{"formula": "In5AlN5As", "sg": "P1", "case": "Cd substituting for In (site 3 of 5), 1 in 10", "xc": "r²SCAN", "length of lattice vector a [Å]": 3.462, "lattice parameter b [Å]": 6.333, "length of lattice vector c [Å]": 9.568, "average distance from the impurity site to the 4 nearest atoms [Å]": 2.317, "per-atom volume change ΔV/V0 [%]": -0.322}
{"formula": "LaRhAl5", "sg": "P4/mmm", "xc": "r²SCAN", "length of lattice vector a [Å]": 4.361, "length of lattice vector c [Å]": 7.106}
{"formula": "AgMnSe2", "sg": "R3m", "xc": "GGA-PBEsol", "remark": "not the ground state", "length of lattice vector a [Å]": 3.678, "length of lattice vector c [Å]": 20.86, "mass per unit volume [g/cm³]": 6.536, "average nearest-neighbor distance ⟨dNN⟩ [Å]": 2.516, "smallest interatomic separation [Å]": 2.498}
{"formula": "Mg2RhAu", "sg": "Fm-3m", "xc": "r²SCAN", "length of lattice vector a [Å]": 6.323}
{"formula": "sodium lanthanum titanate (NaLaTi2O6)", "sg": "Pmn2_1", "xc": "r²SCAN", "length of lattice vector a [Å]": 7.715, "lattice parameter b [Å]": 5.483, "length of lattice vector c [Å]": 5.454}
{"formula": "HfNiSi2", "sg": "P4/nmm", "case": "Co at the Ni position, 1 in 8", "xc": "r²SCAN", "length of lattice vector a [Å]": 3.670, "length of lattice vector c [Å]": 8.770, "average distance from the impurity site to the 12 nearest atoms [Å]": 2.604, "per-atom volume change ΔV/V0 [%]": -0.024}
{"formula": "Ga2Al2BAs5", "sg": "Cm", "xc": "r²SCAN", "length of lattice vector a [Å]": 12.87, "lattice parameter b [Å]": 3.874, "length of lattice vector c [Å]": 9.539}
{"formula": "Mg4Sc5Ni", "sg": "P4/mmm", "case": "Cd at the Mg position (site 1 of 2), 12.5% Cd", "xc": "GGA-PBEsol", "length of lattice vector a [Å]": 3.193, "length of lattice vector c [Å]": 20.65, "average distance from the impurity site to the 12 nearest atoms [Å]": 3.125, "per-atom volume change ΔV/V0 [%]": -1.060}
{"formula": "FeCo4Ni3B4", "sg": "Amm2", "case": "Cu at the Ni position (next to 4 B, 6 Co, 1 Fe and 4 Ni), 1 in 9", "xc": "GGA-PBEsol", "remark": "doubtful", "length of lattice vector a [Å]": 7.047, "lattice parameter b [Å]": 4.158, "length of lattice vector c [Å]": 6.946, "average distance from the impurity site to the 15 nearest atoms [Å]": 2.453, "per-atom volume change ΔV/V0 [%]": 0.249}
{"formula": "Sc3Rh2In3", "sg": "P-62m", "case": "Ag at the Rh position, 1 in 6", "xc": "r²SCAN", "length of lattice vector a [Å]": 7.434, "length of lattice vector c [Å]": 3.355, "average distance from the impurity site to the 11 nearest atoms [Å]": 3.000, "per-atom volume change ΔV/V0 [%]": 1.929}
{"formula": "Ca2MgAu", "sg": "P4/mmm", "xc": "r²SCAN", "length of lattice vector a [Å]": 3.635, "length of lattice vector c [Å]": 8.263, "mass per unit volume [g/cm³]": 4.585, "average nearest-neighbor distance ⟨dNN⟩ [Å]": 3.207, "smallest interatomic separation [Å]": 3.107}
{"formula": "MnGaGe", "sg": "P4/nmm", "case": "Zn at the Mn position, 1 in 8", "xc": "r²SCAN", "length of lattice vector a [Å]": 4.043, "length of lattice vector c [Å]": 5.895, "average distance from the impurity site to the 12 nearest atoms [Å]": 2.725, "per-atom volume change ΔV/V0 [%]": 0.365}
{"formula": "BaPdCl4", "sg": "Pbcn", "xc": "r²SCAN", "length of lattice vector a [Å]": 6.925, "lattice parameter b [Å]": 12.63, "length of lattice vector c [Å]": 7.529, "measured": "a = 6.867, b = 12.588, c = 7.502 Å (diffraction, on the paper's own axes)"}
{"formula": "MgTi4S8", "sg": "R-3m", "xc": "r²SCAN", "length of lattice vector a [Å]": 6.843, "length of lattice vector c [Å]": 18.49}
{"formula": "Rh3NiZn4", "sg": "P4/mmm", "case": "Ga at the Zn position (14-fold site), 6.25% Ga", "xc": "r²SCAN", "length of lattice vector a [Å]": 2.968, "length of lattice vector c [Å]": 11.71, "average distance from the impurity site to the 14 nearest atoms [Å]": 2.696, "per-atom volume change ΔV/V0 [%]": 0.126}
{"formula": "InAl5N3P3", "sg": "P3m1", "case": "Ge substituting for P (next to 3 Al and 1 In), 1 in 12", "xc": "r²SCAN", "length of lattice vector a [Å]": 3.533, "length of lattice vector c [Å]": 17.38, "average distance from the impurity site to the 4 nearest atoms [Å]": 2.358, "per-atom volume change ΔV/V0 [%]": 0.215}